Calculated properties

CHGNet 0.3.0 (machine-learned potential) predicts that HfTi2Cu4Si4 in Imm2 (-0.5% biaxial strain in the (010) plane) has a volume per atom of 14.0 Å3/atom.
GGA-PBEsol gives W in P63/mmc a volume per atom of 16.1 Å3/atom. Measurements on W (Im-3m) find a volume of 15.85 Å³/atom (diffraction).
optB86b-vdW predicts that CaLaAuCd in F-43m has a volume per atom of 26.3 Å3/atom.
r²SCAN gives BaCrSe₃ in Pm3̄m (remark: not the ground state) a volume per atom of 25.2 Å3/atom.